HfO8Ti3 (space group Immm) (uniaxially strained by +1% along [010]) was studied in PBE, where its atomic volume equals 11.3 Å³ per atom.
Within PBEsol, InN8ScY6 (space group C2/m) (uniaxially strained by +4.5% along [100]) is found to have an atomic volume of 14.1 Å³ per atom.
MoTe4W (space group P-3m1) was studied in rev-vdW-DF2, where its atomic volume equals 25.4 Å³ per atom.
Within PW91, KMgP (space group P4/nmm) is found to have an atomic volume of 25.5 Å³ per atom.
Within PBEsol, Mo3Ta3W (space group R3m) is found to have an atomic volume of 16.3 Å³ per atom.
Within r²SCAN, Y3Sc2AlN6 (space group Cm) is found to have an atomic volume of 12.7 Å³ per atom.
O6SnSr2Ti (space group Fm-3m) was studied in PBE, where its atomic volume equals 13.2 Å³ per atom.
nickel aluminate (space group Fd-3m) (uniaxially strained by -1.5% along [110]) was studied in rigid-ion Morse (force field), where its atomic volume equals 9.3 Å³ per atom.
CSTi2 MAX phase was studied in PBEsol, where its atomic volume equals 12.1 Å³ per atom. As measured, it has a volume of 12.49 Å³/atom (diffraction).
Within PBE, ThCr2Si2-type Co2LaSi2 is found to have an atomic volume of 16.2 Å³ per atom. As measured, it has a volume of 16.27 Å³/atom (diffraction).
Br6Cs2GePb (space group P4/mmm) was studied in PBEsol, where its atomic volume equals 36.8 Å³ per atom.
MoCoSiGe (space group Pmm2) was studied in PET-OMat-S (machine-learned potential), where its atomic volume equals 13.3 Å³ per atom.
ScGaN2 (space group P-3m1) was studied in PET-OMAD-S (machine-learned potential), where its atomic volume equals 10.3 Å³ per atom.
fcc copper (at 5 GPa) was studied in PBEsol, where its atomic volume equals 11.0 Å³ per atom. When Cu (Fm-3m) at ambient pressure is measured, the volume is 11.81 Å³/atom (diffraction).
LiTi3S6 (space group P-3m1) (+2% biaxial strain in the (0001) plane) was studied in PBE+D3(BJ), where its atomic volume equals 17.4 Å³ per atom.
MoNb (space group R-3m) was studied in r²SCAN, where its atomic volume equals 17.2 Å³ per atom.